First-principles data

Crystal & Symmetry & System & Functional & Calculated band gap [eV] & experiment \\
\hline
Rh6SnPb & C2/m & Cmmm order & DFT-HSE06 & 0.0 & - \\
BiPb₂Se₆Ti & R3̄, no. 148 & biaxially strained by -1% in the (0001) plane & DFT-PBEsol & 0.0 & - \\
Br₆CaSr₂ & C2/m, no. 12 & - & r2SCAN+D3(BJ) & 4.9 & - \\
GeO₅Sc₂ & C2/c, no. 15 & +1% [010] uniaxial strain & r2SCAN+rVV10 & 4.9 & - \\
Au₅Zn₃ & P4/mmm, no. 123 & biaxially strained by +1% in the (001) plane & HSE03+SOC & 0.0 & - \\
GeSe₃Sn & P3̄1m, no. 162 & - & HSEsol & 0.0 & - \\
CuMgSSe & R3m, no. 160 & - & r2SCAN+SOC & 0.0 & - \\
BaLa₂Nb₂O₉ & I4/mmm, no. 139 & -0.5% [100] uniaxial strain & DFT-PBEsol & 1.5 & - \\
HfS₆Sn₂ & C2/m, no. 12 & - & r2SCAN+D3(BJ) & 1.0 & - \\
BiIn & P4/nmm, no. 129 & - & r2SCAN+rVV10 & 0.0 & - \\
Cl₂I₂MgTl₂ & I4/mmm, no. 139 & external pressure of 1.5 GPa & DFT-HSE06 & 3.8 & - \\
Pb₅S₄Se & I4/m, no. 87 & - & MGGAC & 0.6 & - \\
LaPdSi2 & Cmcm & +0.75% biaxial strain in the (001) plane & DFT-r2SCAN & 0.0 & - \\
MnIrCoAl & P4222 & - & DFT-PBEsol & 0.0 & - \\
Al₄PtRu₃ & R3̄m, no. 166 & biaxially strained by +0.75% in the (0001) plane & DFT-r2SCAN & 0.0 & - \\
Sc2FeAl4Sn2 & I4/mmm & - & revTPSS & 0.0 & - \\
O₃RuSr & P6₃mc, no. 186 & - & PBEsol+DMFT & 0.0 & O3RuSr (Pnma): band gap = 0 eV (a metal, no gap) \\
CaO₆Ta₂ & P4/mmm, no. 123 & using the SrTa₂O₆ cell parameters & DFT (LDA) & 2.0 & unstrained CaO6Ta2 (phase not stated): band gap = 4.0 eV \\
AgBr₅ClCs₂Sn & I4mm, no. 107 & - & DFT-HSE06 & 0.0 & - \\
PdSb₃Sc₂ & P4̄m2, no. 115 & biaxially strained by +0.75% in the (001) plane & HSEsol & 0.0 & - \\
Mg8SeTe7 & Pmm2 & +1.5% uniaxial strain along [010] & DFT (LDA) & 1.9 & - \\
Mn₈Sn & I4/mmm, no. 139 & under uniaxial strain of +2% in the [001] direction, other dimensions fixed & DFT-PBEsol & 0.0 & - \\
Be2Sn2P3As & C2 & - & QSGW & 1.6 & - \\
C11b Cr2Al & I4/mmm & +1% uniaxial strain along [001] & DFT-HSE06 & 0.0 & - \\